DFT results

Crystal, Space group, System, lab value, Functional, Remark, Result
hexagonal arsenic monosulfide, "P6₃/mmc, no. 194", -, "AsS (P21/c): band gap 2.4 eV (single crystal, photoconductivity threshold)", r2SCAN+rVV10, -, calculated E_gap 0.00 eV
hexagonal In₂SSe, "P6₃mc, no. 186", -, -, PBE+D3(BJ), -, mh* (harmonic average over directions) 0.203 mₑ; Hill-averaged shear modulus GH 14.82 GPa; isotropic Young's modulus in the Voigt–Reuss–Hill (VRH) scheme 37.83 GPa; stiffness matrix element C11 67.60 GPa; stiffness matrix element C12 22.14 GPa
In2Ga3N5, R3m, -, -, GGA-PBEsol, -, density 6.508 g/cc; ⟨dNN⟩ 1.991 Å; unit-cell parameter a 3.313 Å; cell length c 40.97 Å; mean bond length between the N site and its 4 nearest neighbours 2.038 Å
Ti3NiSi4, Pm, -1.5% uniaxial strain along [001], -, LDA, -, V/N 13.4 Å^3/atom
monoclinic In₃SSeTe, "Cm, no. 8", pressure: 1.5 GPa, -, HSE06@PBE, -, calculated E_gap 0.95 eV
Sn2SSe, P21/m, -, -, GW (G0W0@PBE), -, "calculated direct gap Eg,dir 1.079 eV"
BaAl2ZrO6, R32, at 3 GPa, -, rigid-ion Morse (force field), -, V/N 10.7 Å^3/atom
hexagonal N₃TaW₂, "P6̄m2, no. 187", -, -, PET-OMAD-S (machine-learned potential), -, bulk modulus K 347 GPa
SrAl2Si2, P-3m1, at 1.5 GPa, -, PBE+D3, -, density of electronic states g(E) within roughly 0.2 eV on either side of the Fermi level 0.118 states/eV per atom
monoclinic LaO₈Ta₂Y, "P2, no. 3", "+2% (010) biaxial strain, out-of-plane dimension fixed", -, GGA-PBEsol, -, ⟨dNN⟩ 2.011 Å; smallest first-neighbour distance of tantalum 1.883 Å; distance from tantalum to the furthest atom in its first coordination sphere 2.217 Å
YGaAl2N4, P3m1, on the lattice of InGaAl2N4, -, rSCAN, -, average electron effective mass 0.30 mₑ
monoclinic CN₄Si₂, "P2₁/m, no. 11", -, -, GFN1-xTB (tight binding), -, mh* (harmonic average over directions) 1.971 mₑ; Hill-averaged shear modulus GH 109.7 GPa; isotropic Young's modulus in the Voigt–Reuss–Hill (VRH) scheme 286.9 GPa; Poisson's ratio (Hill) 0.308; HV (empirical estimate) 16.56 GPa
rhombohedral FeNi₃Zr₂, "R3̄m, no. 166", -, -, PET-OMat-S (machine-learned potential), without LO-TO splitting, highest Γ-point phonon frequency 318 1/cm
monoclinic Ge₅Si₃, "Cm, no. 8", +4.5% strain applied along the [100] axis, -, GGA-PBEsol, -, V/N 22.5 Å^3/atom
monoclinic CrPtSe₄, "P2/m, no. 10", -, -, r²SCAN, doubtful: it includes the strain energy of another functional's geometry, formation energy -0.52 eV atom⁻¹
trigonal Mn₂O₆ScY, "P3̄m1, no. 164", -, -, PET-OMat-S (machine-learned potential), without LO-TO splitting, highest Γ-point phonon frequency 727 1/cm